Calculated properties

With PET-OMat-S (machine-learned potential), we obtain for Cd2Zr [#139] a ΔE_f of -0.11 eV atom⁻¹. With PBE, we obtain for Ir4C [#221] an average volume per atom of 13.5 A^3/atom. With r2SCAN, we obtain for a (11-20) slab of AlGa2AsSb2 [#156] (thickness t = 4.2 Å) a valence band maximum below the vacuum level of 5.30 eV. With revPBE, we obtain for a (11-20) slab of Ti2CN [#164] (thickness t = 9.0 Å) a density of states N(E) averaged over approximately E_F ± 0.2 eV of 0.595 states/eV per atom. With PBEsol, we obtain for Ni2PtIrSi4 [#6] a density of states N(E) averaged over approximately E_F ± 0.4 eV of 0.295 states/eV per atom. Calculations on a neutral missing As atom (v_As) (site 4 of 5) in Al2In4As5Sb [#8] (36-atom supercell) with HSE06 yield a calculated width of the largest electronic gap close to E_F of 0.663 eV, a calculated HOMO-LUMO gap of 0.000 eV and a maximum atom-resolved spin moment of 0.048 μ_B. With r2SCAN+SOC, we obtain for ScLu3S4 [#221] a density of states N(E) averaged over approximately E_F ± 0.4 eV of 0.467 states/eV per atom. With PBE+D3(BJ), we obtain for AlB3N2P2 [#8] (remark: doubtful) a harmonic average of the effective mass of holes over crystal directions of 0.641 m0. With PW91, we obtain for a neutral missing Si atom (v_Si) (site 3 of 4) in ordered Sn0.1Si0.4Ge0.5 [#8] (30-atom supercell) a density of states N(E) averaged over approximately E_F ± 0.4 eV of 0.210 states/eV per atom. Calculations on ferroelectric NaNO2 with r2SCAN yield a lattice parameter a of 3.457 Å, a b lattice parameter of 5.384 Å, a cell length c of 5.497 Å, a mass per unit volume of 2.240 g/cm³, an average nearest-neighbor distance of 1.556 Å and a minimum nearest-neighbour distance of 1.266 Å. When it is measured, a = 3.502, b = 5.379, c = 5.521 Å (30 K, diffraction, on the paper's own axes) and the density is 2.16 g/cm³ (orthorhombic). Calculations on PtVTi2 [#225] with r2SCAN yield a density of states N(E) averaged over approximately E_F ± 0.4 eV of 0.768 states/eV per atom, a DOS spin polarization near E_F of -55.88 % and a maximum atom-resolved spin moment of 1.551 μ_B. Calculations on a (001) slab of rock-salt HfN (thickness t = 4.5 Å) with PBE (remark: doubtful: it includes the strain energy of another functional's geometry) yield a surface energy γ of 1.59 J/m².